DFT-r2SCAN predicts that AlPN2 [P-1] has a net moment of 0.00 μB per atom.
r2SCAN+rVV10 predicts that ZnAl2SiP4 [Pmc21] has a calculated least direct gap of 1.93 eV.
r2SCAN+rVV10 gives intermetallic Ti2Au3Cd2 [I4/mmm] a spin polarisation of the current, negative for the minority spin of 0.0 %, a root-mean-square Fermi velocity of 5.92 10⁵ m/s, a lowest plasma frequency of any direction of 3.20 eV, a resistivity times mean free path of 15.0 10⁻¹⁶ Ω m², a resistivity times mean free path, along the best axis of 12.6 10⁻¹⁶ Ω m² and a resistivity times mean free path, along the worst axis of 24.1 10⁻¹⁶ Ω m².
DFT-r2SCAN gives intermetallic SrAu2Zn2 [I4/mmm] a net moment of 0.00 μB per atom.
DFT-r2SCAN predicts that MgCN2 [R3m] has a volume of 13.2 Å³ per atom.
DFT-HSE06 predicts that Ca(IO3)(OH) [P1] has a calculated least direct gap of 5.14 eV.
DFT-HSE06 predicts that ε-GaSe has a calculated band gap of 2.22 eV. When it is measured, the band gap is 2.03 eV (300 K, quoted from Bube 1960).
r2SCAN, with a core hole predicts that TbNiAl4Ge2 (terbium nickel aluminum germanide) [R-3m] (element: Ni) has a mean Ni 2p3/2 binding energy with a core hole of 853.23 eV and a range of the Ni 2p3/2 binding energies over the sites of 0.00 eV.
DFT-r2SCAN gives intermetallic Li3Cu2Al [P-3m1] an energy of formation of -0.12 eV per atom.
r2SCAN+U predicts that CoGeF6 [R-3] has a net moment of 0.00 μB per atom.
DFT-HSE06 predicts that HeAs2Se3 [Pmn21] has a calculated band gap of 2.36 eV.
DFT-PBEsol gives Sr2In [I4/mmm] (wavelength: 555, thickness: 10) a yellowness b* of 8, a chroma C* of 11, a share of sunlight that a flat surface absorbs of 36 %, a transmittance of daylight through a film 10 nm thick of 53 %, a width of the hyperbolic range of photon energy of 0.00 eV and a contrast of the reflectance between polarisations at 555 nm of 20 points.
rev-vdW-DF2 gives InNbS2 (indium niobium sulfide) [P-6m2] a volume of 20.8 Å³ per atom.
r2SCAN+rVV10 gives InNbF6 (indium niobium fluoride) [R-3] a change of the mean refractive index with pressure of 59.77 10⁻³ per GPa, a largest acousto-optic figure of merit for longitudinal sound of 120.7 10⁻¹⁵ s³/kg and a largest Brillouin figure n⁷p²/ρv of 855 10⁻⁹ m² s/kg.
r2SCAN, of the electrons alone, at long wavelengths gives ErSc3O6 (erbium scandium oxide) [I212121] a refractive index of 2.033 and a birefringence of 0.005.
DFT-r2SCAN predicts that Tl2PdAs2Se6 [P-3] has an electronic permittivity of 17.30.